{"formula": "InNaO", "sg": "P4/mmm", "xc": "SevenNet-0 (machine-learned potential)", "atomic volume [Å³ per atom]": 17}
{"formula": "Ni2P2Y", "sg": "I4/mmm", "xc": "GGA-PBE", "atomic volume [Å³ per atom]": 14}
{"formula": "rhombohedral BaO3Ti", "sg": "R3m", "xc": "PET-OMat-S (machine-learned potential)", "atomic volume [Å³ per atom]": 14, "experimental value": "volume = 12.84 Å³/atom (diffraction)"}
{"formula": "perovskite F3KMg", "sg": "Pm-3m", "case": "+3% uniaxial strain along [110]", "xc": "GGA-PBEsol", "atomic volume [Å³ per atom]": 13, "experimental value": "unstrained F3KMg (Pm-3m): volume = 12.67 Å³/atom (diffraction)"}
{"formula": "LuO4Ta", "sg": "P-4m2", "xc": "MACE-MPA-0+D3(BJ) (machine-learned potential)", "atomic volume [Å³ per atom]": 11, "experimental value": "LuO4Ta (P2/c): volume = 11.92 Å³/atom (diffraction)"}
{"formula": "WGeSi", "sg": "I4mm", "case": "+0.75% biaxial strain in the (100) plane", "xc": "GGA-PBEsol", "atomic volume [Å³ per atom]": 14}
{"formula": "ordered AlAs0.25P0.75", "sg": "P-43m", "xc": "GFN1-xTB (tight binding)", "atomic volume [Å³ per atom]": 21}
{"formula": "ordered TiSe1.5Te0.5", "sg": "P3m1", "xc": "LDA", "atomic volume [Å³ per atom]": 22}